Simulation summary

[r2SCAN] Zr6ON5 (#193): calculated band-gap energy = 0.00 eV
[r2SCAN+rVV10] AgTe5 (Cmcm): minimum swap energy ΔE_swap over pairs of unlike atoms = 0.29 eV
[PBEsol] Zr2TiC3 (#164): B_0 = 243 GPa
[DD-RSH-CAM] Mg4V2O9 (#165): calculated band-gap energy = 4.88 eV
[r2SCAN+rVV10] TbZrSb (#139) (remark: 4f moments left out): total magnetic moment per atom = 0.00 μB per atom
[r2SCAN] CaGeO3 perovskite (#62): formation energy per atom = -2.47 eV per atom [observed: CaGeO3 (P-1): formation enthalpy = -1280 kJ/mol (298 K, thermochemical tables)]
[r2SCAN+rVV10] Er6CoTe2 (#38): formation energy per atom = -0.73 eV per atom
[r2SCAN] Bi15GaV16O64 (#119): calculated band-gap energy = 2.82 eV
[vdW-DF3-opt2] InAsTe (Pnma): cell volume per atom = 30.0 Å³ per atom
[r2SCAN] Sc4In3Ga (#123): ρ_calc = 5.77 g/cm³, decomposition energy (negative if stable) = 16 meV/atom, cohesive energy = 3.84 eV per atom, DOS at the Fermi level = 0.55 per eV per atom
[r2SCAN+U] Cr2TeO6 (#136): B_0 = 222 GPa
[HSE06] InAlSe3 (#169): calculated band-gap energy = 2.60 eV
[r2SCAN+U] LiMn4O8 (#19): maximum magnetic moment on an individual atom = 3.36 μ_B, μ_0M_s = 0.00 T, energy by which FM order is favored over the best competing order = -5 meV per magnetic atom
[r2SCAN+rVV10] tetradymite (Bi14Te13S8): minimum swap energy ΔE_swap over pairs of unlike atoms = 1.34 eV
[r2SCANh] Y27AsN26 (Fm-3m): cell volume per atom = 15.0 Å³ per atom
[r2SCANh] Mg32Si15As (#229): calculated band-gap energy = 0.00 eV
[r2SCAN+rVV10] CuCrAs2S6 (#15): formation energy per atom = -0.28 eV per atom
[r2SCAN+rVV10] Ba3MgSn3 (#12), face: (2 0 -1): E_surf of the energetically most favourable (20−1) termination = 0.42 J/m2, WF of the (20−1) termination with the lowest surface energy = 2.39 eV
[r2SCAN] Mn5Ir (#65), (131) facet: surface energy σ = 1.79 J/m2
[r2SCAN+rVV10] RhTe (P63/mmc), (10-11) surface: WF = 4.71 eV
[r2SCAN+U] Sr2Fe2OSe2F2 (#139): total magnetic moment per atom = 0.00 μB per atom
[r2SCAN] HfGeSe (P4/nmm): formation energy per atom = -1.04 eV per atom
[r2SCAN+rVV10] VSi7As8S8 (#1), (01-1) facet: surface energy σ = 0.14 J/m2
[r2SCAN+rVV10] Ca3CuAg (#26), (012) facet: surface energy σ = 0.77 J/m2